| crystal | symmetry | system | measured | theory | volume [Å³/atom] |
|---|---|---|---|---|---|
| Ge3Si5 | Cm | [100] axis strained uniaxially by -0.75% | - | Tersoff (force field) | 21 |
| MgZn2O3 | Cm | - | - | MACE-MPA-0+D3(BJ) (machine-learned potential) | 12 |
| Sr3Mn2O8 | R-3m | - | - | PET-OMat-S (machine-learned potential) | 14 |
| NiAuSn8 | C222 | biaxially strained by +2% in the (001) plane | - | GGA-PBEsol | 24 |
| MgIn2HfO6 | P-3m1 | +0.75% uniaxial strain along [11-20] | - | PET-MAD-S 1.6 (machine-learned potential) | 13 |
| CrGaO3 | R32 | biaxially strained by +2.25% in the (0001) plane | - | PET-OMat-S (machine-learned potential) | 10 |
| Ti5NbN6 | P-3m1 | [1-100] axis strained uniaxially by +2.25% | - | SevenNet-0 (machine-learned potential) | 10 |
| Ti4ZnSnN2 | P-6m2 | biaxially strained by -0.5% in the (0001) plane | - | DFT-LDA | 13 |
| Sr2ZnBi2 | Ibam | - | - | GGA-PBE | 34 |
| MgCd2Zn2O5 | R3m | - | - | GGA-PBE | 14 |
| GaAlN2 | P3m1 | P3m1 order with 50% unlike pairs | - | GGA-PBE | 11 |
| SnGeSb4Te8 | P2/m | [100] axis strained uniaxially by +1.5% | - | rev-vdW-DF2 | 32 |
| NiB | P63/mmc | - | NiB (Cmcm): volume 8.02 Å³/atom (diffraction) | PET-OMat-S (machine-learned potential) | 9 |
| trigonal lithium metaniobate | - | biaxially strained by +1.5% in the (0001) plane | unstrained LiNbO3 (R3c): volume 10.61 Å³/atom (293 K, diffraction) | GGA-PBE | 11 |
| CaSnTi2O6 | P4mm | - | - | GGA-PBEsol | 12 |
| GeCSi6 | Cm | -1.2% biaxial strain in the (100) plane | - | r2SCAN meta-GGA | 18 |
| Hf3ZrO8 | P-42m | - | - | GGA-PBE | 11 |
| W2MoVS8 | Pmm2 | [001] axis strained uniaxially by -2% | - | GFN1-xTB (tight binding) | 16 |
| Mg2SnGeO6 | R3 | - | - | PBE+D3(BJ) | 11 |
| CdZnGeO4 | Pmc21 | - | - | CHGNet 0.3.0 (machine-learned potential) | 11 |
| Tb3Cr11C4 | Cmmm | - | - | GGA-PBE | 13 |
| GeBiSbTe4 | R3m | biaxially strained by +1.6% in the (0001) plane | - | rVV10 | 33 |
| InGa2AlP4 | P-4m2 | [001] axis strained uniaxially by +4.5% | - | GFN1-xTB (tight binding) | 23 |
| cubic perovskite barium bismuth oxide | - | - | BaBiO3 (C2/m): volume 16.35 Å³/atom (diffraction) | PET-OMat-S (machine-learned potential) | 17 |